DFT results

## Bi1 Pt11 [C2/m]
r2SCAN+rVV10 results
energy of formation: 0.02 eV/atom

## Ge1 La1 Sc1 [I4/mmm], (001) facet
PET-MAD results
transition-state energy for splitting N2 by a learned potential, which relaxed the structures: 1.08 eV
adsorption energy of whole N2 by a learned potential, which relaxed the structures: -0.74 eV
energy of N2's fragments side by side by a learned potential, which relaxed the structures: -0.76 eV

## La1 Sb3 Sn1 Zr3 [Fmmm]
a learned potential, on a structure that the potential relaxed and DFT didn't results
volume by a learned potential, on a structure that it relaxed and DFT didn't: 25.17 Å³ per atom
formation energy by a learned potential, on a structure that it relaxed and DFT didn't: -0.817 eV per atom
energy above rivals by a learned potential, on a structure that it relaxed and DFT didn't: 134 meV per atom

## Ge1 Ru1 Sc1 [P-62m]
r2SCAN results
volume: 16.1 Å³/atom

## Al2 Be1 S4 [I-4]
PET-OMat, on slabs that it relaxed and DFT didn't results
mean surface energy of the equilibrium shape, from slabs that a learned potential alone relaxed: 0.54 J/m²
share of the equilibrium shape on its main form of face, from slabs that a learned potential alone relaxed: 70 %
flatness of the equilibrium shape, from slabs that a learned potential alone relaxed: 1
elongation of the equilibrium shape, from slabs that a learned potential alone relaxed: 1.15
sphericity of the equilibrium shape, from slabs that a learned potential alone relaxed: 0.91

## Cl–Si–O–Si(CH2)(O)–F surface dimer (strain ε = +2%)
VASP (PBE, half hole) results
O 1s shift: -0.57 eV
Si 2p shift of the right atom: 2.99 eV

## H6 Os1 Sr2 [Fm-3m]
HSE06 results
calculated band gap: 3.68 eV

## SrAl2S4 [P21/c]
r2SCAN+U ΔSCF, scaled to measurement results
estimated energy of Eu²⁺'s lowest 4f-5d absorption: 2.75 eV

## PtPb [P63/mmc]
r2SCAN results
energy of formation: -0.31 eV/atom
experimental value: formation enthalpy -69.39 kJ/mol (high-temperature direct synthesis calorimetry)

## ZnTe:P,S ([P] = 10^17 cm⁻³, [S] = 10^17.5 cm⁻³) grown at 900 °C with anion share 0.6
VASP (PBEsol with hybrid band edges) results
remark: in holes, at the solubility limit
log10 of the doping limit per cm³: 18.84

## SiO2: α-quartz with 2 H added, in charge state +2, structure 2d3e32
Our DFT code (PBEsol) results
energy from the start: -0.19 eV

## Ho3RuPt2 [P4/mmm]
r2SCAN results
volume: 20.0 Å³/atom

## H2 N2 Th1 [Pnma], (101) facet
r2SCAN+rVV10 results
surface energy: 0.73 J/m2

## Al2 C3 Y2 [R-3m], He in an interstitial position (He_i)
r2SCAN results
binding energy of one added He atom: -1.96 eV
volume that one added He atom takes up: 4.1 Å³
change of the cell's net moment with one He atom added: 0.00 μB

## Ba2 Ir1 [Cmcm]
PBE results
calculated band gap: 0.00 eV

## Ti2Rh [I4/mmm], (103) surface
r2SCAN+rVV10 results
work function: 4.47 eV

## NpOSe [P4/nmm]
r2SCAN results
energy of formation: -2.74 eV/atom

## CsCl-type NpAs [Pm-3m]
r2SCAN results
density: 11.27 g/cm³
energy above competing phases: 357 meV/atom
cohesive energy: 4.64 eV/atom
states at Fermi level: 0.89 per eV per atom

## diaspore (AlO(OH)) [Pnma]
HSE06 results
calculated least direct gap: 7.63 eV

## ZrIrSn [P-62m], (11-21) surface
r2SCAN results
surface energy: 1.40 J/m2

## lead aluminate [Ama2]
vdW-DF3-opt2 results
density: 5.42 g/cm³
energy above competing phases: 27 meV/atom
experimental value: PbAl2O4 (P21): density 5640 kg/m³

## Dy1 Ga4 Mo2 [I4/mmm]
r2SCAN results
density: 8.98 g/cm³
energy above competing phases: 24 meV/atom
states at Fermi level: 0.46 per eV per atom

## Cu4 Si4 Sm3 [Immm]
r2SCAN results
remark: 4f moments left out
net moment: 0.00 μB/atom

## Ca2 Gd1 Nb1 O6 [P21]
r2SCAN results
density: 5.38 g/cm³
energy above competing phases: 3 meV/atom
cohesive energy: 6.53 eV/atom

## Pt3Ga2Al4 [P4/mbm]
r2SCAN results
density: 9.09 g/cm³
energy above competing phases: 48 meV/atom
cohesive energy: 4.95 eV/atom
states at Fermi level: 0.37 per eV per atom

## beryllium-doped GaP with a dopant concentration of 2×10¹³ cm⁻³ under an applied strain of +0.55%
VASP (PBEsol) results
binding energy: 43.5 meV
rms radius: 2.57 nm
freeze-out temperature: 53.2 K

## Ge1 La1 Ni1 [P4/nmm], (001) facet, spin-unpolarized
r2SCAN results
surface energy: 0.44 J/m2

## La3 Sb1 [Pm-3m], (221) facet
PBE results
surface energy: 0.73 J/m2

## Al1 As3 Ga3 Sb1 [P63mc]
r2SCAN+rVV10 results
density: 5.04 g/cm³
energy above competing phases: 40 meV/atom
cohesive energy: 3.49 eV/atom

## In1 Ir1 Th1 [P-62m]
r2SCAN results
energy of formation: -0.87 eV/atom

## Al1 F6 In1 [R-3]
r2SCAN+rVV10 results
volume: 11.9 Å³/atom

## C3 Fe1 K1 N3 [Fm-3m], (110) facet, spin-unpolarized
r2SCAN+rVV10 results
surface energy: 0.99 J/m2